Computed values

| formula | symmetry | case | measured | theory | remark | result |
|---|---|---|---|---|---|---|
| BrGe2P | - | nanosheet | - | PBEsol | - | lowest zone-center optical phonon frequency (negative if imaginary) 43.10 cm⁻¹ |
| AgCuMn2Sb2 | P-4m2 | +1.5% biaxial strain in the (001) plane | - | PBEsol | - | net magnetization 0.00 μB/atom |
| N2ScY | P4/mmm | - | - | MACE-MPA-0 (machine-learned potential) | - | elastic stiffness coefficient c44 149.0 GPa; Poisson's ratio (Voigt–Reuss–Hill average) 0.192; longitudinal acoustic velocity (polycrystalline average) 8.597 km/s; aggregate shear-wave velocity VS 5.310 km/s; Debye temperature derived from elastic moduli 736.1 K |
| MoS2Se2Ti | P3m1 | on the lattice of WMoS2Se2 | - | LDA+SOC | - | density of states at the Fermi energy 0.275 states/eV per atom |
| F3NiP3Ta2 | Cm | - | - | PBE+D3(BJ) | - | heat of formation -1.11 eV per atom |
| HfSi4TiW2 | Pmm2 | - | - | r2SCAN+rVV10 | - | density of states within about 0.2 eV of the Fermi energy 0.428 states/eV per atom |
| Mg2GaAl3O8 | Cm | -2.4% uniaxial strain along [010] | - | PBEsol | - | distance from oxygen to the furthest atom in its first coordination sphere 2.107 Å; average lateral strain 0.908 % |
| B8 magnesium telluride | - | - | MgTe (P63mc): volume = 32.42 Å³/atom (diffraction) | r²SCAN | - | volume per atom 26.3 A^3/atom |
| lutetium orthoniobate (LuNbO4) | P-4m2 | - | - | PBEsol | - | lattice parameter a 3.526 Å; unit cell dimension c 5.235 Å; D_calc 8.468 g/cc; mean nearest-neighbour distance 2.059 Å |
| TiVW2 | P2/m | - | - | PBE | - | density of states within about 0.2 eV of the Fermi energy 1.236 states/eV per atom; Voigt–Reuss–Hill shear modulus 62.74 GPa; Young's modulus E in the Hill approximation 171.6 GPa; Poisson's ratio (Voigt–Reuss–Hill average) 0.367; longitudinal acoustic velocity (polycrystalline average) 4.893 km/s; aggregate shear-wave velocity VS 2.241 km/s |
| BaLaGaO4 | I4mm | -3% uniaxial strain along [001] | - | HSE06@PBE | - | calculated minimum direct energy gap 5.154 eV |
| MgO4Zn3 | P3m1 | -1.2% biaxial strain in the (11-20) plane | - | PBEsol | without LO-TO splitting | top zone-centre optical mode 586 cm⁻¹ |
| Al3Hf2Sc2 | P6/mmm | - | - | PBEsol | - | D_calc 6.513 g/cc; mean nearest-neighbour distance 2.803 Å; lattice parameter a 5.381 Å; unit cell dimension c 5.368 Å; mean bond length between the Hf site and its 8 nearest neighbours 2.928 Å |
| CN3Zr4 | Cmmm | -0.75% biaxial strain in the (001) plane | - | PBE | - | volume per atom 12.3 A^3/atom |
| hexagonal diamond (carbon) | - | -1% biaxial strain in the (0001) plane | unstrained C (P63/mmc): a = 2.518, c = 4.183 Å (polycrystal, XRD Rietveld refinement); unstrained C (phase not stated): density = 3.5 g/cm³ (293 K, higher of two allotrope values) | PBEsol | - | lattice parameter a 2.473 Å; unit cell dimension c 4.161 Å; D_calc 3.620 g/cc; mean nearest-neighbour distance 1.521 Å; shortest center-to-vertex distance in the C coordination polyhedron 1.521 Å; distance from carbon to the furthest atom in its first coordination sphere 1.556 Å |
| Ca3NSb | Pm-3m | +2% uniaxial strain along [110] | - | GLLB-SC | - | calculated minimum direct energy gap 1.595 eV |